First-principles data

Co1 Ga5 U1 (P4/mmm), (001)-plane biaxial strain: +1% | LDA | volume 16.2 Å³ per atom; vs measured: unstrained Co1 Ga5 U1 (P4/mmm): volume = 17.24 Å³/atom (diffraction)
Cd3Zn2STe4 (Cm), at 2 GPa | PET-OMat-S (machine-learned potential) | volume 29.9 Å³ per atom
HgMg2ZnTe4 (Pmm2) | HSE06 | volume 32.8 Å³ per atom
Al6BAs7 (R3m) | MACE-MPA-0 (machine-learned potential) | volume 22.2 Å³ per atom
ordered Cd0.75Hg0.25S (Pmm2) | PET-OMat-S (machine-learned potential) | volume 26.3 Å³ per atom
C16H10HgN4O2 (P-1), 3 GPa | rVV10 | volume 9.1 Å³ per atom; vs measured: C16H10HgN4O2 (P-1) at ambient pressure: volume = 10.44 Å³/atom (85 K, diffraction)
Ge4 Si3 Sn5 (P3m1) | r2SCAN | volume 26.9 Å³ per atom
YScNb2Si2 (Ima2) | PBEsol | volume 19.1 Å³ per atom
Ag3 Ni2 Y3 (P-62m), (0001)-plane biaxial strain: -1% | r2SCAN | volume 20.1 Å³ per atom
Al2 As3 In2 Sb1 (Cmmm) | PBEsol | volume 21.7 Å³ per atom
Pt (R-3m), (0001)-plane biaxial strain: -1% | PBEsol | volume 15.0 Å³ per atom; vs measured: unstrained Pt (Fm-3m): volume = 15.08 Å³/atom (diffraction)
As8Te3 (R-3m), at 2 GPa | r2SCAN+D3(BJ) | volume 23.0 Å³ per atom
O2 S1 Yb2 (P-3m1) | HSE06 | volume 15.3 Å³ per atom
Hg3 Se1 Te5 Zn3 (P3m1) | Stillinger-Weber (force field) | volume 29.8 Å³ per atom
NpO2 (Fm-3m) | HSEsol | volume 12.9 Å³ per atom; vs measured: volume = 13.37 Å³/atom (diffraction)
Pb1 Sn3 Te4 (Pm-3m), 1.5 GPa | SCAN | volume 31.4 Å³ per atom
W4Cr3ReSn4 (Amm2) | PET-OMat-S (machine-learned potential) | volume 17.8 Å³ per atom
HfAgCuAl (F-43m) | r2SCAN | volume 16.1 Å³ per atom
Ru2NiAl3 (P4/mmm) | PBEsol | volume 12.7 Å³ per atom
Ca2 Cu1 O3 (Immm) | MACE-MPA-0 (machine-learned potential) | volume 12.9 Å³ per atom; vs measured: volume = 12.56 Å³/atom (diffraction)
Pb5 S2 Se1 Te2 (I4mm), 2 GPa | PBEsol | volume 28.5 Å³ per atom
Al1 In1 Ir2 Mg2 Ti2 (P-4m2), (001)-plane biaxial strain: +1% | r2SCAN | volume 15.9 Å³ per atom
BaBiBS4 (C2/m) | HSE06 | volume 25.8 Å³ per atom; vs measured: volume = 24.76 Å³/atom (293 K, diffraction)
Ag2 Ir4 Mo1 Ti1 (P-4m2) | r2SCAN | volume 15.0 Å³ per atom